Simulation summary

(102)-oriented Ni<sub>2</sub>GdP<sub>2</sub> surface (space group I4/mmm, No. 139)
functional: r2SCAN
work function: 4.18 eV

AuCuF<sub>5</sub> (space group P-1, No. 2)
functional: r2SCAN+U
compression modulus: 41 GPa

Al3BC (space group P63/mmc), (0001) surface
functional: r2SCAN
remark: may be polar
surface energy: 1.81 J/m^2

Ti<sub>4</sub>N (space group Cmmm, No. 65)
functional: r2SCAN
heat of formation: -0.84 eV per atom

HfP2S6 (space group Fdd2), (110) surface
functional: r2SCAN
surface energy: 0.16 J/m^2

Sb<sub>2</sub>TeSe<sub>2</sub> (space group R-3m, No. 166)
functional: r2SCAN+rVV10
magnetization M: 0.00 μ_B/atom

BaSrInSbO6 (space group F-43m)
functional: AFQMC on cohesion (with the RPA's size correction)
cohesive energy from auxiliary-field quantum Monte Carlo: 4.97 eV per atom
correlation share of E<sub>coh</sub>: 42.5 %

Pr2CuFeO6 (space group P21/c)
functional: r2SCAN+U+rVV10
remark: 4f moments left out
largest site-resolved magnetic moment: 3.76 Bohr magnetons
volume magnetization μ<sub>0M</sub>: 0.30 T
magnetic energy difference ΔE = E<sub>other</sub> − E<sub>FM</sub> (lowest-energy other order): -218 meV per magnetic atom

Co<sub>8</sub>Mn (space group I4/mmm, No. 139)
functional: r2SCAN
largest site-resolved magnetic moment: 3.47 Bohr magnetons
volume magnetization μ<sub>0M</sub>: 2.09 T
Fermi-level spin polarization magnitude: 52 %
magnetic energy difference ΔE = E<sub>other</sub> − E<sub>FM</sub> (lowest-energy other order): 89 meV per magnetic atom

Fe<sub>11</sub>O<sub>12</sub> (space group P-1, No. 2)
functional: HSE06
heat of formation: -1.56 eV per atom

Sn<sub>3</sub>Se<sub>3</sub>S (space group P2<sub>1</sub>/m, No. 11)
functional: r2SCAN
magnetization M: 0.00 μ_B/atom

V<sub>4</sub>SrO<sub>9</sub> (space group P4/n, No. 85)
functional: HSE06
mean atomic volume: 13.6 Å3/atom
measured: volume = 13.19 Å³/atom (diffraction)